First-principles data

Rb2TlBr3 (Immm) / HSE12 / calculated smallest direct gap: 4.960 eV / hole conductivity effective mass (directional harmonic mean): 1.067 m_e
Cs2Pb2IBr5 (Cm) / PBEsol / modulus of rigidity (Hill average): 6.56 GPa / E_VRH: 17.41 GPa / highest Γ-point phonon frequency of the simulation cell: 141.4 1/cm / ΔH_mix relative to CsPbI3 (Cmcm) and CsPbBr3 (Cmcm): 2.232 meV atom⁻¹ / Hill-averaged Poisson ratio: 0.326 / longitudinal sound velocity vl (polycrystalline): 2.214 km/s
silica (C2) / HSE06 / calculated largest energy gap near the Fermi level: 7.548 eV / calculated occupied-unoccupied gap: 7.548 eV; vs lab value: SiO2 (amorphous): band gap 8.9 eV (approximate)
Ti3Pt2NiSi3 (P3m1) / r2SCAN / a: 4.078 Å / c lattice constant: 9.997 Å
cadmium silicon phosphide (I-42d), (110) slab, film thickness 14.0 Å / HSE06 / ionization potential: 5.93 eV
VTi3C3N (R3m), (11-20) slab, film thickness 6.0 Å / MS-B86bl / density of states within about 0.2 eV of the Fermi energy: 0.499 states/eV per atom
silicon monoselenide (Cmc2_1), 2D sheet, layer number N = 1 / r2SCAN+D4 / cleaving energy: 0.23 J m-2
HMnOCl (Cmc2_1), neutral manganese monovacancy (VMn), 32-atom supercell / r2SCAN+rVV10 / total magnetic moment per cell: 5.001 μB / largest local magnetic moment (spin contribution): 4.399 μB
Ti3Fe4Ga (P4/mmm), (110) slab, film thickness 8.2 Å / r2SCAN (remark: doubtful) / work function: 4.51 eV
NbPd2 (I4/mmm), (100) slab, film thickness 8.4 Å / PBEsol / work function: 4.50 eV
Ba3SeO6 (R-3), Sr substituting for Ba (6-fold site), 1 in 9 / SevenNet-0+D3(BJ) (machine-learned potential) / ΔE_sub: -0.83 eV
LaPdZnGe2 (I-4m2), neutral Ge vacancy, 25-atom cell / PBEsol / density of states within about 0.4 eV of the Fermi energy: 0.393 states/eV per atom
ZrTiSe4 (P2/m), tungsten on the titanium site (WTi), site fraction 1/4 / rVV10 / density of states within about 0.4 eV of the Fermi energy: 0.432 states/eV per atom
Si2GeN4 (P2_1/m), (010) slab, film thickness 5.9 Å / HSE06 / calculated E_gap: 2.91 eV
Mo2C (P-31m) / BEEF-vdW / density of states within about 0.4 eV of the Fermi energy: 0.677 states/eV per atom
L12 Ni3In / PBEsol / density of states within about 0.4 eV of the Fermi energy: 1.141 states/eV per atom / spin polarization near the Fermi level: -27.79 % / largest local magnetic moment (spin contribution): 0.247 μB
FeSi-type PdAl, magnesium on the palladium site (MgPd), Mg doping level: 6.25% / PBEsol / density of states within about 0.4 eV of the Fermi energy: 0.181 states/eV per atom
VMo2 (Cmcm), (001) slab, film thickness 13.0 Å / PET-MAD-S 1.6 (machine-learned potential) / surface energy σ: 2.95 J m-2
Pd4AuSn (C2/m), (010) slab, film thickness 7.9 Å / HSE06 / density of states within about 0.2 eV of the Fermi energy: 0.371 states/eV per atom
CrMnAs (P4/nmm) / PBEsol+DMFT / maximum long-time d-shell magnetic moment in the paramagnetic phase: 2.460 μB / largest equal-time local magnetic moment of any d shell: 2.969 μB
CdZnTe2 (Pmc2_1), (110) slab, film thickness 11.5 Å / HSE06 / surface energy σ: 0.21 J m-2
Nb6WRh (Pm-3), Mn substituting for W, 1 in 4 / r2SCAN / ΔE_sub: 0.24 eV
W2Co (I4/mcm), (101) surface, 7.4 Å film / r2SCAN / ⟨dNN⟩: 2.449 Å / z_max − z_min of the slab's atomic positions: 5.750 Å / shortest interatomic distance d_min: 2.372 Å
B2NP (Pmn2_1) / PET-MAD-S 1.6 (machine-learned potential) / formation enthalpy: -0.38 eV atom⁻¹
Sc3ZnAl3Ge2 (P31m), silicon on the germanium site (SiGe), site fraction 1/6 / PBEsol / density of states within about 0.4 eV of the Fermi energy: 0.470 states/eV per atom
Ba2SrGa (P4/mmm), Rb substituting for Ba, 1 in 16 / r2SCAN / a: 4.201 Å / c lattice constant: 10.72 Å / average nearest-neighbor distance at the 13-coordinate dopant site: 4.106 Å / relative change in volume per atom: 0.738 %
NbMo4SSe9 (Cm), 2D sheet, layer number N = 1 / mTASK (remark: doubtful) / work function: 5.39 eV
HfTiSnS6, neutral titanium antisite on the hafnium site (TiHf) in a sheet, 36-atom supercell / HISS+SOC / ionization potential: 7.35 eV
Co8Al (I4/mmm), (100) slab, film thickness 11.1 Å / HSE06 / density of states within about 0.2 eV of the Fermi energy: 0.230 states/eV per atom / spin polarization near the Fermi level: -0.91 % / largest local magnetic moment (spin contribution): 2.097 μB
rhombohedral lanthanum gallate, sodium on the lanthanum site (NaLa), site fraction 1/6 / PBEsol (remark: doubtful: the moment doesn't fit the electron count, so bands are partly filled on this k-mesh) / calculated largest energy gap near the Fermi level: 3.587 eV / calculated occupied-unoccupied gap: 0.000 eV; vs lab value: undoped LaGaO3 (Pnma): band gap 4.4 eV
wolframite-type gallium tantalate / optB86b-vdW (remark: doubtful: it includes the strain energy of another functional's geometry) / formation enthalpy: -2.64 eV atom⁻¹
indium dibromide (Pnna), (001) slab, film thickness 10.3 Å / HSE06 / CBM depth below vacuum: 3.44 eV